Task: estimate the HSE06 result for platinum hafnium oxide (PtHfO₄) (P2/m, monoclinic).
Answer: calculated smallest direct gap 3.54 eV

Q: What does r2SCAN give for LiBaSn intermetallic (P6₃/mmc, hexagonal)?
A: The max. atomic moment is 0.21 Bohr magnetons, the μ_0M_s is 0.09 T and the magnitude of the spin polarization at the Fermi level is 46 %.

Q: What does r2SCAN give for gallium aluminum nitride (Ga₃AlN₄) (P4̄3m, cubic) (temperature: 300)?
A: The largest eigenvalue of κ_lat (r2SCAN, phonon BTE, T = 300 K) is 126.66 W/m·K, the isotopically pure average lattice thermal conductivity at 300 K (r2SCAN, BTE) is 140.48 W/m·K, the 4-phonon to total scattering rate ratio for heat-carrying modes (phonon BTE, r2SCAN, 300 K) is 2.8 %, the r2SCAN BTE mean free path Λ50 at 50% thermal conductivity accumulation at 300 K is 371.7 nm, the κL along a at 300 K (BTE, r2SCAN) is 126.66 W/m·K and the κL along b at 300 K (r2SCAN, phonon BTE) is 126.66 W/m·K.

Q: What does r2SCAN+rVV10 give for the (111) surface of K₂TlAsTe₃ (P2₁3, cubic)?
A: The surface energy σ is 0.3 J/m2.

Q: What does r2SCAN+U give for beta′-molybdic oxide?
A: The mean atomic volume is 13 Å3/atom.
As measured, it has a volume of 13.18 Å³/atom (diffraction).

Task: estimate the r2SCAN result for the (001) surface of barium niobium oxide (Ba₃Nb₂O₇) (I4/mmm, tetragonal).
Answer: surface energy σ 0.5 J/m2

Q: What does r2SCAN give for NiCu7 (Fm-3m)?
A: The bulk modulus B is 172 GPa.

Q: What does r2SCAN give for cesium indium antimonide (CsInSb₄) (I4̄m2, tetragonal)?
A: The mean atomic volume is 37 Å3/atom.

Task: estimate the r2SCAN result for strontium lanthanum titanium oxide (Sr₂LaTi₃O₉) (P3̄c1, trigonal).
Answer: bulk modulus B 189 GPa

Task: estimate the r2SCAN result for Rb₃Sc(BO₃)₂ (Fd3̄m, cubic).
Answer: electronic part of the relative permittivity at the r²SCAN level 2.47

Task: estimate the phonons at Γ and the response to a field (r2SCAN+rVV10) result for mercury zinc antimonide (HgZn₃Sb₈) (P2₁, monoclinic) (temperature: 600, bands: hse06, carriers: holes, doping: 19).
Answer: static permittivity entered in the AMSET transport calculation 15.0 and effective polar phonon energy 11 meV

Q: What does r2SCAN give for ScPtAl intermetallic (Pnma, orthorhombic)?
A: The electrical resistivity of a square nanowire 8 nm wide at 300 K (r2SCAN) is 38.2 uOhm cm.